[AM05] NaBiTe2 in R-3m (remark: doubtful: it includes the strain energy of another functional's geometry): formation enthalpy = -0.5 eV/atom
[LDA] TaRe in Pm-3m: formation enthalpy = -0.4 eV/atom
[vdW-DF3-opt1] GaPSSe3 in P1, under biaxial strain of +1.5% in the (001) plane: mean atomic volume = 25 Å^3/atom
[r2SCAN] Ruddlesden–Popper Sr3Ti2O7 in I4/mmm, under biaxial strain of +0.8% in the (001) plane: minimum optical phonon frequency ω_min at the Γ point (imaginary modes negative) = 15.79 1/cm, mean electronic dielectric constant ε∞ = 4.897, zero-frequency electronic refractive index (directional average) = 2.213, optical birefringence (extraordinary minus ordinary) = -0.036 [lab value: unstrained Sr3Ti2O7 (I4/mmm): electronic permittivity = 4.7 (powder, infrared reflectivity fit)]
[r2SCAN] Sc2TiAuC in P4/mmm, P = 4 GPa: density of states within about 0.2 eV of the Fermi energy = 0.697 states/eV per atom
[HSE06+D3] Hg2Te2SeS3 in Cm (remark: doubtful: the cell and its end members may not have kept one structure): excess enthalpy over a mechanical mixture of C2/m HgTeSe2 and C2/m HgTeS2 = 3.714 meV atom⁻¹
[optB88-vdW] KGeO6I in P312: calculated min. direct gap = 1.737 eV
[r2SCAN+rVV10] La2Pt2O3N in Fmmm: mean atomic volume = 14 Å^3/atom
[r2SCAN] BaSr2O3 in P-3m1: mass per unit volume = 5.400 g cm⁻³, ⟨dNN⟩ = 2.625 angstrom, lattice parameter along the a axis = 3.731 angstrom, lattice constant c = 9.195 angstrom, average of the 6 shortest interatomic distances from the O site = 2.645 angstrom
[r2SCAN] indium nitride (InN) in F-43m, biaxially strained by -4.5% in the (110) plane, cell otherwise fixed (remark: without LO-TO splitting): highest optical phonon frequency at Γ = 542 1/cm [lab value: InN (F-43m): highest zone-centre phonon = 457 cm⁻¹ (film, Raman scattering)]
[HSE06+D3] α-oxygen in C2/m, P = 4.5 GPa: change in cell volume = -29.63 %
[r2SCAN+rVV10] NiCuIn4 in P4/mmm, same cell size and shape as NiAgIn4: density of states within about 0.2 eV of the Fermi energy = 0.374 states/eV per atom
[r2SCAN] strontium stannate (SrSnO3) in Imma, [010], [100] shear strain component = +0.75% (remark: without LO-TO splitting): highest optical phonon frequency at Γ = 764 1/cm
[PBEsol] Sc2GaP in Cmcm (remark: without LO-TO splitting): highest optical phonon frequency at Γ = 376 1/cm
[r2SCAN] NbAu2 in P6/mmm, P = 4 GPa: minimum optical phonon frequency ω_min at the Γ point (imaginary modes negative) = 58.80 1/cm
[optB86b-vdW+SOC] NbVCo2Sb2 in P-4m2: density of states within about 0.2 eV of the Fermi energy = 0.930 states/eV per atom, maximum local spin moment = 1.739 Bohr magnetons, magnitude of the largest atomic orbital magnetic moment = 0.034 Bohr magnetons
[PET-MAD-S 1.6 (machine-learned potential)] HgZn2SeTe2 in P3m1: C44 = 18.23 GPa, Hill-averaged Poisson ratio = 0.319, isotropic aggregate VP = 3.334 km s⁻¹, isotropic aggregate VS = 1.719 km s⁻¹, elastic-constant Debye temperature TD = 187.1 K
[HSE06+BSE] LiH3N3C3O3Cl in R3m: lowest direct exciton binding energy = 3.355 eV, EX (lowest bright state) = 5.148 eV, 589 nm refractive index with excitonic contributions included = 1.777
[HSE06] K2PdH2 in I4/mmm: calculated bandgap energy = 1.5 eV
[HSE06] MgZn3S4 in P-43m, -3% biaxial strain in the (001) plane: calculated bandgap energy = 3.6 eV [lab value: Zn0.75Mg0.25S (alloy, P63mc): band gap = 3.95 eV (film, 300 K, optical transmission)]
[PBEsol] Pt2Cu2InSn in I4mm: mean atomic volume = 16 Å^3/atom
[PBEsol] MgCd3SeTe3 in Pm (remark: doubtful): εs = 11
[r2SCAN+D3(BJ)-ATM] BaLuO6Br in P312 (remark: without LO-TO splitting): highest optical phonon frequency at Γ = 637 1/cm
[HSE06] NbRuMo2 in P4/mmm: density of states within about 0.2 eV of the Fermi energy = 0.825 states/eV per atom, Fermi-surface average of vF = 4.578 10⁵ m/s, G_Hill = 99.47 GPa, Young's modulus (Voigt–Reuss–Hill average) = 265.9 GPa, C11 = 390.9 GPa, C12 = 224.1 GPa